## anatase TiO2
RPBE results
hole mass (harmonic mean over directions): 1.508 m_e
measured: hole mass = 0.8 m_e (anatase)

## orthorhombic AgCu3Ni2Sn2 (Amm2, orthorhombic), at p = 16 GPa
MACE-MPA-0 (machine-learned potential) results
volume: 13 Å³ per atom

## trigonal Sn2Se3Te (P-3m1, trigonal)
r2SCAN+D3(BJ) results
volume: 28 Å³ per atom

## monoclinic PtAg2Cu3 (Cm, monoclinic)
PET-OMAD-S (machine-learned potential) results
lowest optical phonon at the zone centre (negative if imaginary): 65.16 cm⁻¹

## HfWSiPd (Pmmm), at 5 GPa
AM05 results
density of states within about 0.2 eV of the Fermi level: 0.554 states/eV per atom

## tetragonal YSc2InN4 (I-4m2, tetragonal), (001) biaxial strain, ε = +1.5%
HSEsol results
theoretical band gap: 1.8 eV

## rhombohedral In4Ga3Sb7 (R3m, rhombohedral), 14% unlike-species pairs, R3m ordering
PET-OMAD-S (machine-learned potential) results
energy relative to the R3m order with 29% unlike pairs: -0.342 meV/atom

## monoclinic W4Ta3 (C2/m, monoclinic)
MACE-MPA-0 (machine-learned potential) results
remark: without LO-TO splitting
top optical phonon: 190 cm⁻¹

## tetragonal HfZr3O8 (P-4m2, tetragonal), -2.4% strain applied along the [001] axis
GGA-PBE results
volume: 11 Å³ per atom

## hexagonal FeCo9 (P-6m2, hexagonal), +1.5% strain applied along the [1-100] axis
GGA-PBEsol results
net moment: 1.7 μB per atom

## orthorhombic GeSiO4 (C222_1, orthorhombic), (010) biaxial strain, ε = +1%
r²SCAN results
remark: without LO-TO splitting
top optical phonon: 1123 cm⁻¹

## fluorite-type Al2Cu
EAM (force field) results
remark: without LO-TO splitting
top optical phonon: 234 cm⁻¹

## rutile GeO2 (P42/mnm)
GGA-PBE results
energy of formation: -1.6 eV per atom
measured: formation enthalpy = -580 kJ/mol (α, tetragonal)

## monoclinic AlW7 (P2/m, monoclinic)
GFN1-xTB (tight binding) results
volume: 17 Å³ per atom

## tetragonal CaCu2O2 (I4_1/amd, tetragonal)
SevenNet-l3i5 (machine-learned potential) results
energy of formation: -1.4 eV per atom

## AgAlTe2 (P-3m1), +3% biaxial strain in the (0001) plane, other dimensions held
GGA-PBE results
mean distance to the nearest neighbour: 2.951 Å
shortest distance from Al to its first shell of neighbours: 2.900 Å
longest distance from Al to its first shell of neighbours: 2.900 Å

## rhombohedral Cd2NF (R-3m, rhombohedral), +1.5% [0001] uniaxial strain, lateral dimensions fixed
GGA-PBEsol results
mean distance to the nearest neighbour: 2.372 Å
shortest distance from F to its first shell of neighbours: 2.563 Å
longest distance from F to its first shell of neighbours: 2.563 Å

## monoclinic BaSr2Co3O6 (C2, monoclinic)
MACE-MPA-0 (machine-learned potential) results
volume: 16 Å³ per atom

## trigonal ScBN2 (P3m1, trigonal)
GGA-PBEsol results
remark: doubtful: the cell is unstable against strain in DFT
elastic constant C11: -222.5 GPa
elastic constant C12: 535.8 GPa
elastic constant C13: 150.2 GPa
elastic constant C33: 415.5 GPa
elastic constant C44: -124.7 GPa

## orthorhombic Rb2VO3F (Pnma, orthorhombic)
PBE+U results
volume: 21 Å³ per atom

## rhombohedral ZrSnPtSe6 (R3, rhombohedral), (0001) biaxial strain, ε = -1.6%
rev-vdW-DF2 results
lattice constant a: 6.411 Å
lattice constant c: 18.56 Å
density: 6.627 g/cm³
mean distance to the nearest neighbour: 2.583 Å
shortest distance from Sn to its first shell of neighbours: 2.704 Å
longest distance from Sn to its first shell of neighbours: 2.735 Å

## trigonal Al3NPAs (P3m1, trigonal)
PET-OMat-S (machine-learned potential) results
remark: without LO-TO splitting
top optical phonon: 657 cm⁻¹

## BiSbSeTe2, sheet, +1% biaxial strain in its plane
rSCAN results
remark: doubtful
electron affinity: 4.7 eV

## 2H-SiC (P63mc), started as wurtzite
Tersoff (force field) results
elastic constant C44: 175.9 GPa
energy relative to the P63mc structure: 0.00 meV/atom

## monoclinic Pd2CuSn (P2_1/m, monoclinic)
GGA-PBE results
volume: 16 Å³ per atom

## hexagonal CdSe
LDA results
lowest optical phonon at the zone centre (negative if imaginary): 33.30 cm⁻¹

## monoclinic Li2H2NCl (Pm, monoclinic)
GGA-PBE results
energy of formation: -0.7 eV per atom

## geikielite (MgTiO3)
PET-MAD-S 1.6 (machine-learned potential) results
bulk modulus: 167 GPa
measured: bulk modulus = 161 GPa (single crystal, high-pressure single-crystal X-ray diffraction)

## β-NaS, +1% [0001] uniaxial strain, lateral dimensions fixed
HSE results
theoretical band gap: 2.3 eV

## monoclinic HfZrO4 (P2_1, monoclinic)
GGA-PBE results
theoretical smallest direct gap: 3.759 eV

## tetragonal HfNb3S8 (I-42m, tetragonal)
PET-OMat-S (machine-learned potential) results
lowest optical phonon at the zone centre (negative if imaginary): -77.38 cm⁻¹

## NbMo2CrN4 (P2/m), +2.25% uniaxial strain along [100]
GGA-PBEsol results
lattice constant a: 4.980 Å
lattice constant b: 2.809 Å
lattice constant c: 5.530 Å
density: 8.433 g/cm³
mean distance to the nearest neighbour: 2.120 Å
shortest distance from Mo to its first shell of neighbours: 2.131 Å